First-principles data

compound  symmetry  case  method  remark  result  measured
ordered ScIn0.5Ga0.5O3  R-3  ordered, space group R-3, 33% unlike pairs  DFT-PBEsol  -  theoretical energy gap 3.17 eV  -
SnPb2SrTe3S  Pm  -  DFT-HSE06  -  theoretical energy gap 1.10 eV  -
ordered Sn0.5Ge0.125Si0.375  Amm2  -  DFT-PBEsol  -  enthalpy of formation 0.10 eV atom⁻¹  -
C6H2B2Cl2O4  P-1  at 6 GPa  vdW-DF2  -  cell volume per atom 10.7 Å^3/atom  C6H2B2Cl2O4 (P-1) at ambient pressure: volume = 13.04 Å³/atom (100 K, diffraction)
lithium rubidium molybdate  P6_3  -  DFT-PBEsol  doubtful: the cell is unstable against strain in DFT  single-crystal elastic constant C11 36.78 GPa; single-crystal elastic constant C12 15.53 GPa; single-crystal elastic constant C13 14.76 GPa; single-crystal elastic constant C33 53.55 GPa; single-crystal elastic constant C44 -5.44 GPa  -
Cr5Si  Cmmm  at 5 GPa  DFT-r2SCAN  doubtful  density of electronic states g(E) within roughly 0.2 eV on either side of the Fermi level 0.407 states/eV per atom; spin polarization near the Fermi level -80.39 %; maximum spin magnetic moment on a single atom 2.126 μB  -
SnIn2Cu4  R-3m  constrained to the Au4In2Sn lattice  vdW-DF-cx  doubtful  density of electronic states g(E) within roughly 0.2 eV on either side of the Fermi level 0.373 states/eV per atom  -
AgK5O2Se  P4/mmm  -  DFT-HSE06  -  theoretical energy gap 2.78 eV  -
Cd2Sn2ZnSe5  R3m  at 4.5 GPa  DFT (LDA)  -  density of electronic states g(E) within roughly 0.2 eV on either side of the Fermi level 0.103 states/eV per atom  -
PbSnSi4CGe5  R3  +2.4% biaxial strain in (0001), no Poisson relaxation  DFT-r2SCAN  -  density of electronic states g(E) within roughly 0.4 eV on either side of the Fermi level 0.119 states/eV per atom; energy relative to the unstrained structure 12.77 meV per atom; half-trace of the in-plane stress tensor (compression negative) 3.952 GPa  -
SnGeTe4  -  sheet  DFT-HSE06  -  theoretical energy gap 0.00 eV  -
Ag2BaGeSe3S  Cm  +1.5% biaxial strain in (010), no Poisson relaxation  DFT-r2SCAN  -  average nearest-neighbor distance 2.524 Å; shortest Ag nearest-neighbour distance 2.618 Å; largest Ag–ligand distance in the first coordination shell 2.756 Å  -
Al3Pd2  P6_3/mmc  under 6 GPa pressure  PET-OMAD-S (machine-learned potential)  -  cell volume per atom 16.0 Å^3/atom  -
PtBr2I2  Cmmm  -  r2SCAN+D3(BJ)  -  cell volume per atom 30.0 Å^3/atom  -
FeSc2Mg  P4/mmm  +1% equibiaxial strain in (001)  HSE12  -  cell volume per atom 19.5 Å^3/atom  -
Rb3BiAs6Se12  P-3  -  DFT-HSE06  -  enthalpy of formation -0.50 eV atom⁻¹  -
AlPSnS  P3m1  -  PET-OMAD-S+D3(BJ) (machine-learned potential)  -  single-crystal elastic constant C44 24.33 GPa; ν (Hill average) 0.242  -
ordered PbI1.5Br0.5  P-3m1  -  DFT-PBEsol  -  frequency of the lowest Γ-point optical mode (negative values denote imaginary frequencies) -39.13 cm^-1  -
ZnNiFe2C  P4/mmm  -  PET-OMat-S (machine-learned potential)  -  bulk modulus K 191 GPa  -
Cu15Pt  P-6m2  -  DFT (LDA)  doubtful: it includes the strain energy of another functional's geometry  enthalpy of formation 0.00 eV atom⁻¹  -
CoPtCu3Al3  P4mm  on the lattice of CoPtNi3Al3  DFT-r2SCAN  -  average nearest-neighbor distance 2.461 Å; average first-shell bond length around the Cu site 2.646 Å  -
BiAuOSe  P4/nmm  -  r2SCAN+rVV10  doubtful: it includes the strain energy of another functional's geometry  enthalpy of formation -0.62 eV atom⁻¹  -
Be5Hg3S7Se  P3m1  -  DFT-HSE06  -  cell volume per atom 18.5 Å^3/atom  -
palladium monoselenide  R-3m  -  optPBE-vdW  -  cell volume per atom 20.4 Å^3/atom  PdSe (P42/mbc): volume = 19.50 Å³/atom (153 K, diffraction)
Ti6TaZr  Amm2  -  DFT-HSE06  -  enthalpy of formation 0.06 eV atom⁻¹  -
XeC2O4F2  C2/m  -1.5% equibiaxial strain in (100)  HSE12  -  average electron effective mass 2.25 m0  -
SnCu7  Fm-3m  -  DFT-PBEsol  -  bulk modulus K 145 GPa  -
Mn2Zn5Ga  Pbam  -  DFT-r2SCAN  -  enthalpy of formation -0.12 eV atom⁻¹  -
Al3CoW2  R-3m  -  DFT-PBEsol  -  enthalpy of formation -0.25 eV atom⁻¹  -
AuCsBr2  P4/nmm  -  DFT-HSE06  -  theoretical minimum direct energy gap 2.109 eV; directional harmonic mean hole mass ⟨1/mh*⟩⁻¹ 1.094 m0  -
Pt4Fe3Si  I4/mmm  -  DFT-PBEsol  -  frequency of the lowest Γ-point optical mode (negative values denote imaginary frequencies) 66.28 cm^-1  -
Pb3Ag7  C2/m  -  DFT-HSE06  -  density of electronic states g(E) within roughly 0.2 eV on either side of the Fermi level 0.283 states/eV per atom  -